DFT results

crystal; symmetry; functional; average volume per atom [Å^3/atom]; expt.
Nb₃Ta₄C₇; R3̄m; PBE; 11.2; -
bcc platinum; -; EAM (force field); 15.0; Pt (Fm-3m): volume = 15.08 Å³/atom (diffraction)